Simulation summary

Q: What does r2SCAN+D3(BJ) give for β-SrBr2 (Fm-3m)?
A: The volume is 33 Å³/atom.
In experiments on SrBr2 (P4/n), the volume is 32.22 Å³/atom (diffraction).

Task: estimate the r²SCAN result for HO2PbV (P4/mmm) (remark: not the ground state).
Answer: volume 12 Å³/atom

Task: estimate the GGA-PBEsol result for AsBiMg2Sb2Sr4 (Pm).
Answer: mean electron mass 0.35 m_e

Q: What does WC give for HfPtSi (hafnium platinum silicide) (Imm2) (remark: doubtful: it includes the strain energy of another functional's geometry)?
A: The energy of formation is -1.1 eV/atom.

Task: estimate the OFR2 result for CsVAs2 (Fd-3m).
Answer: volume 36 Å³/atom

Task: estimate the MS1 result for Ti6WO12 (R-3).
Answer: volume 11 Å³/atom

Task: estimate the PET-OMat-S (machine-learned potential) result for CaPdF6 (Fm-3m) (+3% biaxial strain in the (111) plane, other dimensions held).
Answer: energy relative to the unstrained cell 11.03 meV/atom and mean in-plane stress, positive in tension 3.016 GPa

Q: What does r²SCAN give for Be2ZnCdS4 (beryllium zinc cadmium sulfide) (Pc)?
A: The energy of formation is -1.0 eV/atom.

Q: What does r²SCAN give for LaIrSn3 (I4mm)?
A: The bulk modulus is 87 GPa.

Q: What does MVS give for Rb3TaTeSePo2 (Cm)?
A: The calculated band gap is 2.0 eV.

Q: What does optB88-vdW give for SrIn2Se4 (strontium indium selenide) (I422)?
A: The bulk modulus is 30 GPa.

Task: estimate the PET-OMAD-S (machine-learned potential) result for Ir4Ga4AlB (iridium gallium aluminum boride) (C2/m).
Answer: energy of formation -0.4 eV/atom

Task: estimate the GGA-PBEsol result for Ta5V intermetallic (P2/m).
Answer: volume 17 Å³/atom

Q: What does MS2 give for LaAgCdSb2 (lanthanum silver cadmium antimonide) (P3m1) (at 2 GPa)?
A: The calculated smallest direct gap is 0.659 eV.

Task: estimate the GGA-PBEsol result for Mn2NiPt9 (P-3m1) (+1.6% biaxial strain in the (0001) plane).
Answer: strain normal to the (0001) plane -1.253 %

Q: What does r²SCAN give for O11Sb2Ti4 (C2/m)?
A: The lowest optical phonon at the zone centre (negative if imaginary) is -158.0 cm⁻¹.

Task: estimate the r²SCAN result for MgIn2 intermetallic (C2/c) (remark: doubtful).
Answer: density of states within about 0.2 eV of the Fermi level 0.412 states/eV per atom, Drude plasma energy (mean over directions) 7.539 eV and resistivity times mean free path, ρλ (mean over directions) 10.01 10⁻¹⁶ Ω m²

Task: estimate the HSE06+BSE result for SrAlInSnO6 (R3).
Answer: binding energy of the lowest direct exciton 0.623 eV and refractive index at 589 nm with excitons 1.877

Q: What does GGA-PBEsol give for Fr2LuAgI6 (francium lutetium silver iodide) (Fm-3m)?
A: The volume is 41 Å³/atom.

Q: What does r2SCAN+D4 give for InBr3 (C2/m)?
A: The energy of formation is -1.2 eV/atom.
Experiment gives InBr3 (C2/m) a formation enthalpy of -428.8 kJ/mol, or -1.111 eV per atom (at 298 K).

Q: What does MACE-MPA-0 (machine-learned potential) give for Zr3RhCu2Al3 (P-62m)?
A: The elastic constant C44 is 73.12 GPa, the Poisson's ratio (Hill average) is 0.297, the longitudinal speed of sound in a polycrystal is 5.409 km/s, the transverse speed of sound in a polycrystal is 2.906 km/s and the elastic Debye temperature is 374.5 K.

Q: What does HSE give for half-Heusler PtSbY?
A: The calculated smallest direct gap is 0.797 eV.
Measurements on it find a band gap of 0.16 eV (high-temperature resistivity).

Q: What does HSE12s give for CaZn intermetallic (Pm-3m) (remark: without LO-TO splitting)?
A: The top optical phonon is 156 cm-1.

Q: What does DFT-LDA give for BaNi3Ag2 (P6/mmm)?
A: The density of states within about 0.2 eV of the Fermi level is 0.974 states/eV per atom.

Task: estimate the optB88-vdW result for C2CrMoNbV (P4mm).
Answer: density of states within about 0.2 eV of the Fermi level 0.557 states/eV per atom

Q: What does r²SCAN give for Fe3MgSn2 intermetallic (P6/mmm) (remark: doubtful)?
A: The energy of formation is 0.1 eV/atom.

Task: estimate the DFT-LDA result for ZrS (zirconium sulfide) (Cmcm).
Answer: density of states within about 0.4 eV of the Fermi level 0.380 states/eV per atom

Q: What does GGA-PBEsol give for KAg2VO4 (potassium silver vanadium oxide) (I-42m)?
A: The volume is 15 Å³/atom.

Q: What does DFT-LDA give for Cu2S2Se2SiZn (Fmm2) (-3% biaxial strain in the (001) plane)?
A: The volume is 18 Å³/atom.

Task: estimate the GGA-PBEsol result for AlGa2NP2 (Imm2) (at 8 GPa).
Answer: lowest optical phonon at the zone centre (negative if imaginary) 80.61 cm⁻¹, mean lattice thermal conductivity at 300 K 33.78 W/(m K) and mean lattice thermal conductivity at 300 K with a single isotope of each element 34.65 W/(m K)

Q: What does GGA-PBEsol give for Cu8O3Se (F-43m)?
A: The energy of formation is -0.1 eV/atom.

Q: What does DFT-LDA give for Ag2BiGaO4 (P-3m1)?
A: The mean electron mass is 0.38 m_e.